{"formula": "Bi₃InAg₄Sb₄", "sg": "Pm", "case": "same cell size and shape as Ag₄InSn₃Sb₄", "xc": "GGA-PBEsol", "theoretical band gap [eV]": 0.00}
{"formula": "InTlKBr₃", "sg": "Imm2", "xc": "PET-OMat-S (machine-learned potential)", "energy of mixing from KTl2Br3 and KIn2Br3 in the Immm structure [meV/atom]": -0.027}
{"formula": "Ag₄NiCo", "sg": "P4/mmm", "xc": "BLYP", "net magnetic moment [μB per atom]": 0.28}
{"formula": "wolframite InTaO4", "sg": "P2/c", "experiment": "highest zone-centre phonon 829 cm⁻¹ (powder, Raman scattering)", "xc": "PET-OMAD-S (machine-learned potential)", "remark": "without LO-TO splitting", "highest zone-center phonon frequency [cm⁻¹]": 796}